First-principles data

With GGA-PBE, we obtain for As₈BIn₇ in Pmm2 a V/N of 27.9 A^3/atom.
With r2SCAN meta-GGA, we obtain for NaNbO3 in Pm-3m a V/N of 12.3 A^3/atom. Measurements on it find a volume of 12.24 Å³/atom (diffraction).
With PET-OMAD-S (machine-learned potential), we obtain for Sn3Ge3Si2 in Pmm2 (-1% uniaxial strain along [010]) a V/N of 26.1 A^3/atom.
With DFT-LDA, we obtain for 1T-PtS2 in P-3m1 (remark: doubtful: it relaxed to a cell whose proportions differ from the given one's by over 8%) a V/N of 16.5 A^3/atom. In the lab, it shows a volume of 18.26 Å³/atom (diffraction).
Calculations on Cd2Hg2STe3 in Pm with Stillinger-Weber (force field) yield a V/N of 31.4 A^3/atom.
Calculations on Lu4Bi3P in Pm-3m with PET-MAD-S 1.6 (machine-learned potential) yield a V/N of 27.1 A^3/atom.
With DFT-LDA, we obtain for HfSSe in P3m1 a V/N of 22.0 A^3/atom.
With Stillinger-Weber (force field), we obtain for Cd₄Hg₂SeTe₅ in P3m1 (biaxial ε∥ = +2.4%, (0001) plane) a V/N of 33.8 A^3/atom.
Calculations on MgZnGa4O8 in F-43m (-2.4% biaxial strain in the (110) plane) with GGA-PBE yield a V/N of 10.5 A^3/atom.
Calculations on O₈Si₃Zr in P4̄m2 with rigid-ion Morse (force field) yield a V/N of 20.4 A^3/atom.
With PET-MAD-S 1.6 (machine-learned potential), we obtain for Si (silicon) in Pm3̄m (at p = 10 GPa) a V/N of 14.5 A^3/atom. Experimentally, Si (Fd-3m) at ambient pressure has a volume of 20.02 Å³/atom (300 K, diffraction).
Calculations on Bi₂Sc₃V₃ in Amm2 (at p = 1 GPa) with optB88-vdW (remark: doubtful) yield a V/N of 20.0 A^3/atom.
Calculations on ordered PbZnS₁.₅Se₀.₅ in P3m1 with PET-OMat-S (machine-learned potential) yield a V/N of 27.9 A^3/atom.
With GGA-PBEsol, we obtain for N₂NbV in Pmma a V/N of 9.5 A^3/atom.
With GGA-PBEsol, we obtain for GaInO₃ in Cm a V/N of 12.0 A^3/atom. In experiments on GaInO3 (P63/mmc), the volume is 11.42 Å³/atom (diffraction).
With RPBE, we obtain for Al₅Ir in R3̄c a V/N of 15.3 A^3/atom.